Crystal; Symmetry; Case; Functional; Result; lab value
Mg₃₁ZnO₃₂; Pm3̄m; -; r²SCAN; "ρ 3.71 g/cm^3; ΔE vs. competing phases 3 meV per atom; atomization energy per atom 5.20 eV per atom"; -
Ca₃PbTe₄; Pmmm; -; HSE; computed smallest direct gap 2.14 eV; -
Hf6Fe23; Fm-3m; -; r²SCAN; cell volume per atom 14 A^3/atom; -
WMo₃Re₄; C2; -; r²SCAN; computed electronic band gap 0.0 eV; -
Pt3Se4; R-3m; -; r²SCAN+D4, with independent particles; "thin-film extinction coefficient (k) at λ = 365 nm 2.42; real part of the film's complex refractive index at 365 nm 1.79"; -
CsCu3Hg2SnAs4Se12; C2; temperature: 300; Boltzmann equation in PET-MAD, on a structure that the potential relaxed and DFT didn't; "ratio of coherences' conductivity κC to total lattice thermal conductivity at 300 K (Boltzmann equation, machine-learned force field) 21.00 %; 4-phonon scattering normalised by total scattering for heat-transporting modes at 300 K (phonon Boltzmann equation, MLFF) 12.0 %; thermal-conductivity-weighted median phonon mean free path at 300 K from the BTE with a machine-learning interatomic potential 33.6 nm; κ_lat (a axis, 300 K, MLIP-BTE) 0.47 W m⁻¹ K⁻¹; BTE-calculated LTC along the b axis at 300 K using a machine-learning force field (MLFF) 0.53 W m⁻¹ K⁻¹; lattice thermal conductivity along [001] at 300 K obtained by solving the BTE with MLIP force constants 0.51 W m⁻¹ K⁻¹"; -
PbSnS2; P21/m; temperature: 300; Boltzmann equation in r²SCAN+rVV10; "isotropic average of the lattice thermal conductivity tensor at 300 K (Boltzmann transport, r2SCAN meta-GGA) 1.76 W m⁻¹ K⁻¹; r2SCAN BTE phonon thermal conductivity κph in the direction of poorest heat conduction at 300 K 0.88 W m⁻¹ K⁻¹; κL,max/κL,min at 300 K (r2SCAN, BTE) 3.02; mean relative spectral width of the phonon modes at 300 K from Boltzmann transport theory at the r²SCAN level 3.46 %; coherence fraction κC/(κP + κC) at 300 K from r2SCAN BTE calculations 8.08 %"; PbSnS2 (alloy, Pnma): thermal conductivity = 0.4 W/(m K) (95% dense, 295 K, laser flash)
FeCo3Ni4; I4/mmm; -; GGA-PBEsol; "minimum eigenvalue of the electron-phonon resistivity tensor ρe-ph at 300 K 1.96 μΩ-cm; mean current spin polarization ⟨P⟩ (e-ph scattering only) 90 %; abs(mean current spin polarization), e–ph scattering only 90 %; max. current spin polarization P_max over all directions (e–ph scattering only) 90 %"; -
OsGaAl; Fdd2; -; r²SCAN; compression modulus 206 GPa; -
ZrMo₆S₈; P1; gap: G0W0, wavelength: 589, thickness: 100; G₀W₀@r²SCAN; computed G₀W₀ quasiparticle gap to which the spectrum is aligned 0.90 eV; -
Mg₃Ti₂BeB₁₂; P6mm; -; r²SCAN; magnetic moment 0.0 Bohr magnetons per atom; -
HgGeSe; P21/m; (110) surface; r²SCAN+rVV10; work function 4.1 eV; -